1. alpha-YbH2: DFT-PBEsol volume 10.7 Å³/atom [observed: volume = 11.84 Å³/atom (diffraction)]
2. TiSn3S4Se4 (space group C2/m): DFT-PBEsol volume 23.9 Å³/atom
3. ZnSn3O4 (space group I4mm): PET-OMat-S+D3(BJ) (machine-learned potential) volume 17.1 Å³/atom
4. HfSiTe (space group P4/nmm): DFT-PBE volume 23.1 Å³/atom [observed: volume = 21.84 Å³/atom (diffraction)]
5. WMo (space group Imma): DFT-PBE volume 16.0 Å³/atom
6. SnO2 (space group P42/nmc): MACE-MPA-0 (machine-learned potential) volume 11.8 Å³/atom [observed: SnO2 (P42/mnm): volume = 11.91 Å³/atom (diffraction)]
7. W2S3Te (space group Pmn2_1): r²SCAN+D3(BJ) volume 19.9 Å³/atom
8. Cd8S4TeSe3 (space group P3m1): DFT-PBE volume 28.7 Å³/atom
9. GeSi3C4 (space group Cm): PET-OMat-S (machine-learned potential) volume 11.4 Å³/atom
10. Si5C3Ge2 (space group Cm): DFT (LDA) volume 13.4 Å³/atom
11. m-Li2ZrO3: DFT-PBE volume 10.4 Å³/atom
12. AlN (space group F-43m): DFT-PBE volume 10.7 Å³/atom [observed: AlN (P63mc): volume = 10.43 Å³/atom (diffraction)]
13. CaFe2P2 (space group I4/mmm): MACE-MPA-0 (machine-learned potential) volume 14.8 Å³/atom [observed: volume = 14.84 Å³/atom (diffraction)]
14. HfZrV4H8 (space group I-4): BLYP volume 8.6 Å³/atom
15. HfVO4 (space group Pc): DFT-PBE volume 10.8 Å³/atom
16. GeSi3 (space group C2/m): PET-MAD-S 1.6 (machine-learned potential) volume 20.7 Å³/atom
17. CsBiF6 (space group R-3): DFT-PBE volume 20.8 Å³/atom [observed: volume = 18.78 Å³/atom (diffraction)]
18. Hf3ZrSe7Te (space group Cm): PBE+D3(BJ) volume 24.9 Å³/atom
19. ZrTa2Si9C12 (space group P31m): SevenNet-l3i5 (machine-learned potential) volume 11.6 Å³/atom
20. Ca3AgAu2PSb2 (space group Pm): PET-OMat-S (machine-learned potential) volume 23.3 Å³/atom
21. Rb4SeS (space group P4/mmm): DFT-PBE volume 42.2 Å³/atom
22. BiVP2Br2 (space group Pm): PBE+D3(BJ) volume 23.7 Å³/atom
23. Fe (space group Fm-3m): DFT-PBE (remark: doubtful) volume 10.4 Å³/atom [observed: Fe (Im-3m): volume = 11.64 Å³/atom (10 K, diffraction)]
24. chalcopyrite LiInSe2: DFT-PBEsol volume 25.8 Å³/atom
25. Pb2MoWO8 (space group I-4): PET-MAD-S 1.6 (machine-learned potential) volume 14.9 Å³/atom
26. Ge3Sn2Si3 (space group Cm): GFN1-xTB (tight binding) volume 26.3 Å³/atom
27. Al3NPAs (space group P3m1): PET-OMAD-S+D3(BJ) (machine-learned potential) volume 17.1 Å³/atom
28. Mg2GeO2Se2 (space group Cm): SevenNet-l3i5 (machine-learned potential) volume 21.1 Å³/atom
29. ScAlN2 (space group C2/m): MACE-MPA-0+D3(BJ) (machine-learned potential) volume 9.9 Å³/atom
30. Ti2Cl3Br3 (space group Pm): optB88-vdW volume 25.8 Å³/atom
31. ScZnAlO4 (space group R3m): SevenNet-l3i5 (machine-learned potential) volume 11.1 Å³/atom
32. SrAgAs (space group P6_3/mmc): PET-OMat-S (machine-learned potential) volume 25.6 Å³/atom [observed: volume = 24.55 Å³/atom (diffraction)]